Simulation summary

rhombohedral Ti$_{5}$Co [R-3m] by MEAM (force field) (remark: doubtful: it relaxed to a cell whose proportions differ from the given one's by over 8%) → arithmetic mean of the Voigt and Reuss shear moduli 58.91 GPa, Young's modulus (Voigt–Reuss–Hill average) 152.4 GPa, maximum phonon frequency at Γ (simulation cell) 394.7 cm⁻¹, mixing energy relative to Ti and Co in the P63/mmc structure -70.07 meV/atom, Hill-averaged Poisson ratio 0.293, v$_{L}$ (polycrystal) 6.277 km/s
rhombohedral MgZnSi$_{2}$O$_{6}$ [R3] by MACE-MPA-0 (machine-learned potential) → arithmetic mean of the Voigt and Reuss shear moduli 89.52 GPa, Young's modulus (Voigt–Reuss–Hill average) 230.1 GPa, elastic tensor component C$_{11}$ 392.2 GPa, elastic tensor component C$_{12}$ 142.0 GPa, elastic tensor component C$_{13}$ 71.87 GPa, elastic tensor component C$_{33}$ 288.1 GPa
TiSiO4 [Cmmm] by SevenNet-0 (machine-learned potential) → arithmetic mean of the Voigt and Reuss shear moduli 136.3 GPa, Young's modulus (Voigt–Reuss–Hill average) 343.7 GPa, Hill-averaged Poisson ratio 0.261, v$_{L}$ (polycrystal) 10.07 km/s, v$_{t}$ (polycrystal) 5.728 km/s, Debye temperature (elastic) 900.6 K
Sc4AlInN6 [C2/m] by SevenNet-0 (machine-learned potential) → arithmetic mean of the Voigt and Reuss shear moduli 110.1 GPa, Young's modulus (Voigt–Reuss–Hill average) 281.0 GPa, maximum phonon frequency at Γ (simulation cell) 664.0 cm⁻¹, energy of mixing ΔE$_{mix}$ (reference states: Sc$_{2}$InN$_{3}$ and Sc$_{2}$AlN$_{3}$, both in space group Immm) 1.658 meV/atom
trigonal CoNiCu [P3m1] by EAM (force field) → arithmetic mean of the Voigt and Reuss shear moduli 70.31 GPa, Young's modulus (Voigt–Reuss–Hill average) 183.2 GPa, elastic tensor component C$_{11}$ 275.9 GPa, elastic tensor component C$_{12}$ 108.6 GPa, elastic tensor component C$_{13}$ 82.74 GPa, elastic tensor component C$_{33}$ 291.1 GPa
InGaAlAs3 [P3m1] by DFT-LDA → arithmetic mean of the Voigt and Reuss shear moduli 36.98 GPa, Young's modulus (Voigt–Reuss–Hill average) 94.32 GPa, elastic tensor component C$_{11}$ 124.8 GPa, elastic tensor component C$_{12}$ 44.51 GPa, elastic tensor component C$_{13}$ 38.35 GPa
B1 AlN by r2SCAN meta-GGA → arithmetic mean of the Voigt and Reuss shear moduli 243.6 GPa, Young's modulus (Voigt–Reuss–Hill average) 565.9 GPa, elastic tensor component C$_{11}$ 476.1 GPa, elastic tensor component C$_{12}$ 180.0 GPa, elastic tensor component C$_{44}$ 340.1 GPa, Hill-averaged Poisson ratio 0.162; vs observed: AlN (P63mc): shear modulus 127 GPa (typical polycrystalline ceramic, density 3.23 g/cm3), Young's modulus 320 GPa (ceramic, hot isostatically pressed), Poisson's ratio 0.24 (ceramic, substrate material)
Co4CuSi7 [P-43m] by MACE-MPA-0 (machine-learned potential) → arithmetic mean of the Voigt and Reuss shear moduli 44.75 GPa, Young's modulus (Voigt–Reuss–Hill average) 123.6 GPa, maximum phonon frequency at Γ (simulation cell) 347.6 cm⁻¹, energy of mixing ΔE$_{mix}$ (reference states: CoSi$_{2}$ and CoCu$_{2}$, both in space group Fm-3m) -34.32 meV/atom
triclinic PbSiGe$_{10}$ [P1] by PET-OMat-S (machine-learned potential) → arithmetic mean of the Voigt and Reuss shear moduli 31.73 GPa, Young's modulus (Voigt–Reuss–Hill average) 77.48 GPa, maximum phonon frequency at Γ (simulation cell) 333.6 cm⁻¹, energy of mixing ΔE$_{mix}$ (reference states: PbGe$_{5}$ and SiGe$_{5}$, both in space group P21) 15.22 meV/atom
monoclinic BaSr$_{2}$CdGe$_{4}$Si [Cm] by PET-MAD-S 1.6 (machine-learned potential) → arithmetic mean of the Voigt and Reuss shear moduli 25.95 GPa, Young's modulus (Voigt–Reuss–Hill average) 65.38 GPa, maximum phonon frequency at Γ (simulation cell) 288.0 cm⁻¹, energy of mixing ΔE$_{mix}$ (reference states: Sr$_{3}$CdGe$_{4}$Si and Ba$_{3}$CdGe$_{4}$Si, both in space group Cm) 10.38 meV/atom
MgCd2SeTe2 [P3m1] by PET-MAD-S 1.6 (machine-learned potential) → arithmetic mean of the Voigt and Reuss shear moduli 14.64 GPa, Young's modulus (Voigt–Reuss–Hill average) 39.18 GPa, elastic tensor component C$_{11}$ 63.23 GPa, elastic tensor component C$_{12}$ 30.20 GPa, elastic tensor component C$_{13}$ 26.88 GPa, elastic tensor component C$_{33}$ 69.98 GPa
monoclinic Fe$_{5}$Ni$_{2}$ [C2/m] by MACE-MPA-0 (machine-learned potential) → arithmetic mean of the Voigt and Reuss shear moduli 33.24 GPa, Young's modulus (Voigt–Reuss–Hill average) 92.30 GPa, Hill-averaged Poisson ratio 0.388, v$_{L}$ (polycrystal) 4.745 km/s, v$_{t}$ (polycrystal) 2.028 km/s, Debye temperature (elastic) 301.1 K
tetragonal Ta$_{2}$Nb$_{3}$CN$_{4}$ [I4/mmm] by DFT (PBEsol) → arithmetic mean of the Voigt and Reuss shear moduli 154.4 GPa, Young's modulus (Voigt–Reuss–Hill average) 400.8 GPa, elastic tensor component C$_{11}$ 548.2 GPa, elastic tensor component C$_{12}$ 349.4 GPa, elastic tensor component C$_{13}$ 140.7 GPa, elastic tensor component C$_{33}$ 632.1 GPa
triclinic Li$_{2}$CuMoWO$_{8}$ [P1] by PET-OMat-S (machine-learned potential) → arithmetic mean of the Voigt and Reuss shear moduli 45.25 GPa, Young's modulus (Voigt–Reuss–Hill average) 113.9 GPa, maximum phonon frequency at Γ (simulation cell) 830.2 cm⁻¹, energy of mixing ΔE$_{mix}$ (reference states: Li$_{2}$CuW$_{2}$O$_{8}$ and Li$_{2}$CuMo$_{2}$O$_{8}$, both in space group P-1) 4.045 meV/atom, Hill-averaged Poisson ratio 0.258, v$_{L}$ (polycrystal) 5.010 km/s
monoclinic In$_{5}$AlN$_{4}$AsP [Cm] by PET-MAD-S 1.6 (machine-learned potential) → arithmetic mean of the Voigt and Reuss shear moduli 43.61 GPa, Young's modulus (Voigt–Reuss–Hill average) 114.9 GPa, maximum phonon frequency at Γ (simulation cell) 677.6 cm⁻¹, energy of mixing ΔE$_{mix}$ (reference states: In$_{5}$AlN$_{4}$P$_{2}$ and In$_{5}$AlN$_{4}$As$_{2}$, both in space group Cm) -3.003 meV/atom
rhombohedral InGa$_{2}$Al$_{2}$As$_{5}$ [R3m] by PET-MAD-S 1.6+D3(BJ) (machine-learned potential) → arithmetic mean of the Voigt and Reuss shear moduli 36.50 GPa, Young's modulus (Voigt–Reuss–Hill average) 92.34 GPa, elastic tensor component C$_{11}$ 120.3 GPa, elastic tensor component C$_{12}$ 40.58 GPa, elastic tensor component C$_{13}$ 33.36 GPa, elastic tensor component C$_{33}$ 133.8 GPa
orthorhombic SnSi$_{2}$Ge$_{3}$ [Imm2] by DFT (PBEsol) → arithmetic mean of the Voigt and Reuss shear moduli 46.87 GPa, Young's modulus (Voigt–Reuss–Hill average) 115.2 GPa, Hill-averaged Poisson ratio 0.229, empirically estimated Vickers hardness 7.077 GPa, v$_{L}$ (polycrystal) 5.371 km/s
3C-SiC [F-43m] by DFT (PBE) → arithmetic mean of the Voigt and Reuss shear moduli 191.6 GPa, Young's modulus (Voigt–Reuss–Hill average) 442.3 GPa, elastic tensor component C$_{11}$ 389.5 GPa, elastic tensor component C$_{12}$ 125.1 GPa, elastic tensor component C$_{44}$ 245.7 GPa, Hill-averaged Poisson ratio 0.154; vs observed: shear modulus 186 GPa (β), Young's modulus 420 GPa (β), C11 390 GPa (cubic), C12 142 GPa (β, single crystal, 298 K), C44 256 GPa (cubic), Poisson's ratio 0.19 (β)
tetragonal AlInP$_{2}$ [P-4m2] by DFT (PBEsol) → arithmetic mean of the Voigt and Reuss shear moduli 38.17 GPa, Young's modulus (Voigt–Reuss–Hill average) 98.24 GPa, energy of mixing ΔE$_{mix}$ (reference states: InP and AlP, both in space group F-43m) 10.88 meV/atom, Hill-averaged Poisson ratio 0.287, v$_{L}$ (polycrystal) 5.860 km/s, v$_{t}$ (polycrystal) 3.204 km/s
monoclinic FePd$_{2}$Ni$_{4}$ [C2/m] by EAM (force field) → arithmetic mean of the Voigt and Reuss shear moduli 45.72 GPa, Young's modulus (Voigt–Reuss–Hill average) 124.6 GPa, Hill-averaged Poisson ratio 0.363, v$_{L}$ (polycrystal) 4.673 km/s, v$_{t}$ (polycrystal) 2.167 km/s, Debye temperature (elastic) 315.1 K
rhombohedral Nb$_{3}$V$_{3}$Ga$_{2}$ [R32] by SevenNet-0 (machine-learned potential) → arithmetic mean of the Voigt and Reuss shear moduli 53.34 GPa, Young's modulus (Voigt–Reuss–Hill average) 146.0 GPa, maximum phonon frequency at Γ (simulation cell) 222.7 cm⁻¹, energy of mixing ΔE$_{mix}$ (reference states: V$_{3}$Ga and Nb$_{3}$Ga, both in space group Pm-3n) 18.31 meV/atom
tetragonal HfZr$_{5}$Si$_{2}$O$_{16}$ [I-4m2] by MACE-MPA-0+D3(BJ) (machine-learned potential) → arithmetic mean of the Voigt and Reuss shear moduli 85.20 GPa, Young's modulus (Voigt–Reuss–Hill average) 228.8 GPa, maximum phonon frequency at Γ (simulation cell) 788.1 cm⁻¹, energy of mixing ΔE$_{mix}$ (reference states: Zr$_{3}$SiO$_{8}$ and Hf$_{3}$SiO$_{8}$, both in space group P-43m) 1.459 meV/atom, Hill-averaged Poisson ratio 0.343, v$_{L}$ (polycrystal) 7.660 km/s
cubic Y$_{4}$CaCdSe$_{8}$ [F-43m] by MACE-MPA-0+D3(BJ) (machine-learned potential) → arithmetic mean of the Voigt and Reuss shear moduli 7.94 GPa, Young's modulus (Voigt–Reuss–Hill average) 22.54 GPa, maximum phonon frequency at Γ (simulation cell) 221.7 cm⁻¹, energy of mixing ΔE$_{mix}$ (reference states: Y$_{2}$CaSe$_{4}$ and Y$_{2}$CdSe$_{4}$, both in space group Fd-3m) 4.107 meV/atom
tetragonal TiNbRh$_{5}$Cu$_{2}$Al$_{5}$ [P4mm] by SevenNet-0 (machine-learned potential) → arithmetic mean of the Voigt and Reuss shear moduli 29.31 GPa, Young's modulus (Voigt–Reuss–Hill average) 82.77 GPa, elastic tensor component C$_{11}$ 180.4 GPa, elastic tensor component C$_{12}$ 147.4 GPa, elastic tensor component C$_{13}$ 143.4 GPa, elastic tensor component C$_{33}$ 183.3 GPa
AlB2-type HfB$_{2}$ by PET-OMAD-S (machine-learned potential) → arithmetic mean of the Voigt and Reuss shear moduli 207.8 GPa, Young's modulus (Voigt–Reuss–Hill average) 477.1 GPa, elastic tensor component C$_{11}$ 538.1 GPa, elastic tensor component C$_{12}$ 47.72 GPa, elastic tensor component C$_{13}$ 127.0 GPa, elastic tensor component C$_{33}$ 364.3 GPa; vs observed: shear modulus 228 GPa, Young's modulus 500 GPa (polycrystal)
orthorhombic PdNiSi$_{2}$ [Pmn2$_{1}$] by PET-OMat-S (machine-learned potential) → arithmetic mean of the Voigt and Reuss shear moduli 55.54 GPa, Young's modulus (Voigt–Reuss–Hill average) 148.3 GPa
BiSbGa2Te6 [Pm] by SevenNet-0+D3(BJ) (machine-learned potential) → arithmetic mean of the Voigt and Reuss shear moduli 9.45 GPa, Young's modulus (Voigt–Reuss–Hill average) 25.43 GPa, Hill-averaged Poisson ratio 0.346
rhombohedral MgHgSeTe [R3m] by PET-OMat-S (machine-learned potential) → arithmetic mean of the Voigt and Reuss shear moduli 13.92 GPa, Young's modulus (Voigt–Reuss–Hill average) 37.17 GPa, elastic tensor component C$_{11}$ 63.04 GPa, elastic tensor component C$_{12}$ 30.46 GPa, elastic tensor component C$_{13}$ 23.28 GPa, elastic tensor component C$_{33}$ 59.22 GPa
tetragonal AlInN$_{2}$ [P-4m2] by DFT (PBE) → arithmetic mean of the Voigt and Reuss shear moduli 78.63 GPa, Young's modulus (Voigt–Reuss–Hill average) 201.8 GPa, energy of mixing ΔE$_{mix}$ (reference states: InN and AlN, both in space group F-43m) 63.12 meV/atom, Hill-averaged Poisson ratio 0.283, v$_{L}$ (polycrystal) 6.955 km/s, v$_{t}$ (polycrystal) 3.824 km/s
α-LiGaO$_{2}$ by MACE-MPA-0 (machine-learned potential) → arithmetic mean of the Voigt and Reuss shear moduli 79.72 GPa, Young's modulus (Voigt–Reuss–Hill average) 197.3 GPa, elastic tensor component C$_{11}$ 306.9 GPa, elastic tensor component C$_{12}$ 97.50 GPa, elastic tensor component C$_{13}$ 36.24 GPa, elastic tensor component C$_{33}$ 209.6 GPa
orthorhombic Ni$_{2}$GeSi [Pmn2$_{1}$] by MACE-MPA-0 (machine-learned potential) → arithmetic mean of the Voigt and Reuss shear moduli 63.51 GPa, Young's modulus (Voigt–Reuss–Hill average) 166.6 GPa
monoclinic Ga$_{5}$AlP$_{3}$As$_{3}$ [Pm] by GFN1-xTB (tight binding) → arithmetic mean of the Voigt and Reuss shear moduli 33.14 GPa, Young's modulus (Voigt–Reuss–Hill average) 84.54 GPa, Hill-averaged Poisson ratio 0.276, empirically estimated Vickers hardness 5.004 GPa, v$_{L}$ (polycrystal) 5.048 km/s, v$_{t}$ (polycrystal) 2.810 km/s